DFT results

| formula | symmetry | system | functional | remark | result | experiment |
|---|---|---|---|---|---|---|
| HgSiNAs | P3m1 | on the lattice of HgSiNP | PBE | - | incompressibility 113 GPa | - |
| β-quartz GeO2 | P6222 | at 9 GPa | rigid-ion Morse (force field) | doubtful: it relaxed to a cell whose proportions differ from the given one's by over 8% | atomic volume 16 A^3/atom | GeO2 (P42/mnm) at ambient pressure: volume 9.26 Å³/atom (diffraction) |
| YP | F-43m | - | PET-MAD-S 1.6 (machine-learned potential) | - | atomic volume 31 A^3/atom | YP (Fm-3m): volume 22.57 Å³/atom (diffraction) |
| Ni4Al2BiSb | Pm | - | PET-OMat-S (machine-learned potential) | - | G_Hill 39.99 GPa; isotropic Young's modulus in the Voigt–Reuss–Hill (VRH) scheme 107.5 GPa | - |
| Ti3MoW2Si3 | I4mm, no. 107 | - | r2SCAN | - | DOS within ~0.2 eV of EF 0.767 states/eV per atom | - |
| Cd5ZnS6 | P3m1 | +1% biaxial strain in the (0001) plane | PBEsol | - | atomic volume 24 A^3/atom | - |
| Sn2PbSrO6 | P4/mmm, no. 123 | - | HSE06 | - | calculated Eg (direct) 4.112 eV | - |
| Ni2CuSn | F-43m | - | PBE | - | DOS within ~0.2 eV of EF 0.578 states/eV per atom; average electron speed at the Fermi level 5.978 10⁵ m/s | - |
| ZrTiO4 | Cmmm, no. 65 | at the lattice parameters of HfZrO4 | PBEsol0 | - | calculated E_gap 4.1 eV | unstrained ZrTiO4 (alloy, Pbcn): band gap 3.65 eV (diffuse reflectance at room temperature) |
| GeSi3O8 | C2/m, no. 12 | -1% uniaxial deformation along [001] | HSE06 | - | calculated E_gap 5.9 eV | - |
| TiZrPb2O6 | I4/m, no. 87 | +2% biaxial strain in (110), no Poisson relaxation | PBEsol | - | average nearest-neighbor distance 2.129 Å; shortest O–neighbor distance in the first coordination shell 1.957 Å; largest O–ligand distance in the first coordination shell 2.127 Å | - |
| Ni2Fe | I4/mmm, no. 139 | - | EAM (force field) | - | G_Hill 64.88 GPa; isotropic Young's modulus in the Voigt–Reuss–Hill (VRH) scheme 170.6 GPa; single-crystal elastic constant C11 273.9 GPa; single-crystal elastic constant C12 51.71 GPa; single-crystal elastic constant C13 136.8 GPa; single-crystal elastic constant C33 181.3 GPa | - |
| GaAlIn3N5 | Cm, no. 8 | - | PBEsol | - | conduction-band effective mass 0.07 mₑ | - |
| ZnBeS2 | R-3m, no. 166 | - | SevenNet-0 (machine-learned potential) | - | E_form -0.5 eV/atom | - |
| Ge2BiAsTe5 | P3m1, no. 156 | - | SevenNet-0 (machine-learned potential) | doubtful: it includes the strain energy of another functional's geometry | E_form -0.1 eV/atom | - |
| SrBi2O6 | P-31m | -3% uniaxial strain along [0001] | BLYP | - | strain energy Es 3.005 meV atom⁻¹; longitudinal stress in uniaxial tension (+) or compression (−) -1.758 GPa | - |
| Ca2Mg4SbBi3 | Cm, no. 8 | - | PBE | - | E_form -0.6 eV/atom | - |
| ZnAu2Fe9 | Pmmm, no. 47 | - | PBE | - | magnetic moment per atom 2.0 μB per atom | - |
| MoWN2 | P-6m2, no. 187 | biaxial ε∥ = +2%, (0001) plane | PBE | without LO-TO splitting | highest-frequency Γ mode without LO–TO splitting 492 1/cm | - |
| Sn3TiS8 | R-3m, no. 166 | at the lattice parameters of HfSn3S8 | B3LYP | - | calculated Eg (direct) 1.734 eV | - |
| ScBN2 | P3m1, no. 156 | at the lattice parameters of AlBN2 | PBEsol | - | calculated E_gap 1.6 eV | - |
| CuAu-type GaInP2 | - | - | GFN1-xTB (tight binding) | - | atomic volume 24 A^3/atom | - |
| SiGeO4 | I41md | - | r2SCAN | - | lattice parameter a 6.082 Å; lattice parameter c 5.556 Å; density 5.323 g cm⁻³; average nearest-neighbor distance 1.785 Å | - |
| Al2GaN3 | C222, no. 21 | +3% biaxial strain in (100), no Poisson relaxation | PBE0@PBE | - | calculated Eg (direct) 4.623 eV | Al2GaN3 (alloy, P63mc): band gap 4.87 eV (film, optical transmittance and reflectance) |